First-principles data

crystal & space group & observed & theory & atomic volume [A^3/atom] \\
\hline
hexagonal SeTaTe & #186 & - & optB86b-vdW & 24 \\
orthorhombic CrF$_7$HfRb & #38 & - & r2SCAN+U & 15 \\
tetragonal K$_5$Te$_3$ & #140 & K5Te3 (I4/m): volume 37.56 Å³/atom (diffraction) & GGA-PBE & 42 \\
monoclinic Cl$_{12}$Mn$_3$W$_2$ & #12 & - & r2SCAN+U+rVV10 & 25 \\
monoclinic BeFeNaO$_3$ & #9 & - & r2SCAN+U & 11 \\
cubic Cs$_2$F$_6$FeK & #225 & - & r²SCAN & 18 \\
monoclinic AlFeMn$_6$Si$_2$ & #4 & - & r²SCAN & 13 \\
orthorhombic BHO$_2$ & #33 & BHO2 (P21/c): volume 8.88 Å³/atom (diffraction) & r²SCAN & 7 \\